Computed values

LiSeS7 (Cm, no. 8) / vdW-DF2 / volume: 24.3 Å³/atom
Sn4SSe3 (Pmmm, no. 47) / r²SCAN / volume: 26.6 Å³/atom
trigonal BaSi2 (P-3m1, no. 164), -2.25% isotropic strain within the (11-20) plane / GGA-PBEsol / volume: 23.7 Å³/atom [lab value: unstrained BaSi2 (P-3m1): volume = 25.20 Å³/atom (diffraction)]
SrCO3 (C2/m) / MS-PBEl / volume: 14.2 Å³/atom [lab value: SrCO3 (Pnma): volume = 12.76 Å³/atom (diffraction)]
MgCaGe2P4 (I-4, no. 82) / PET-OMat-S (machine-learned potential) / volume: 23.2 Å³/atom
LaAu2Ag2 (I4/mmm, no. 139) / r²SCAN / volume: 22.1 Å³/atom
Hf2Si (I4/mcm) / HSE / volume: 18.7 Å³/atom
TiRhPtAu (Pmmm, no. 47) / MS-B86bl / volume: 15.0 Å³/atom
Zr4TaAl (Amm2) / r²SCAN / volume: 20.9 Å³/atom
SnGeS4 (I-4), +4.5% biaxial strain in the (100) plane / PET-OMAD-S (machine-learned potential) / volume: 27.1 Å³/atom
MnBeZn2O4 (I-42m, no. 121), uniaxially strained by -1.6% along [110] / PET-OMat-S (machine-learned potential) / volume: 11.0 Å³/atom
HgGaTeI (P3m1, no. 156) / r²SCAN+D3(BJ) / volume: 33.3 Å³/atom
SnSi3 (Pmma, no. 51), uniaxially strained by -2% along [001] / r²SCAN / volume: 23.1 Å³/atom
MoAlN2 (I4_1/amd, no. 141) / r²SCAN / volume: 9.3 Å³/atom
NiZrF6 (Fm-3m, no. 225), +0.75% isotropic strain within the (001) plane / PBE0-1/3 / volume: 16.2 Å³/atom
Pt4Cu3 (R3) / EAM (force field) / volume: 13.1 Å³/atom
Ba2CrNbS4O2 (I4/mmm, no. 139) / r²SCAN (remark: not the ground state) / volume: 19.4 Å³/atom
TiGaSi (Cmcm, no. 63), uniaxially strained by -0.8% along [010] / r²SCAN+SOC / volume: 14.9 Å³/atom
SiS2 (Cc, no. 9) / LDA / volume: 21.9 Å³/atom [lab value: SiS2 (I-42d): volume = 21.34 Å³/atom (diffraction)]
ZrHf2SSe5 (P3m1), -1% uniaxial strain along [11-20] / rVV10 / volume: 25.2 Å³/atom
Ba3PCl3 (Pm-3m, no. 221) / r²SCAN / volume: 37.3 Å³/atom
CdIn2SnO6 (R3) / r²SCAN+D3(BJ) / volume: 12.7 Å³/atom
Ga3AlSbAs3 (Pm, no. 6) / GGA-PBEsol / volume: 24.1 Å³/atom
Sr2Pd2SbAs (C2/m, no. 12) / HSE / volume: 25.6 Å³/atom
La3CuGe3 (Imm2, no. 44), -2% isotropic strain within the (001) plane / r²SCAN / volume: 24.3 Å³/atom
HfSi6C2Ge5 (R3m, no. 160) / HSE / volume: 18.8 Å³/atom
SnGeSi6 (P-42m, no. 111), -1.2% isotropic strain within the (001) plane / GFN1-xTB (tight binding) / volume: 23.0 Å³/atom
epsilon-TaN (P-62m, no. 189), at a pressure of 8 GPa / HISS / volume: 10.9 Å³/atom [lab value: TaN (P-62m) at ambient pressure: volume = 11.34 Å³/atom (diffraction)]
CoRhPt4Al6 (I4/mmm, no. 139) / rev-vdW-DF2 / volume: 14.0 Å³/atom
AgMg2GaO4 (I-42m, no. 121) / LDA / volume: 12.2 Å³/atom
CdMg4S2Se3 (Imm2, no. 44) / GGA-PBEsol / volume: 25.0 Å³/atom
Sc2HfInC (P4/mmm, no. 123), uniaxially strained by +1.5% along [110] / vdW-DF-cx / volume: 18.4 Å³/atom